How well do first-principles methods describe defect stannite CdIn2Te4?

Highest zone-center phonon (calculated without LO-TO splitting). In the lab it is 169 cm⁻¹ (infrared reflectivity). Calculations give 180 cm⁻¹ with r2SCAN+rVV10 and 177.1 cm⁻¹ with r²SCAN.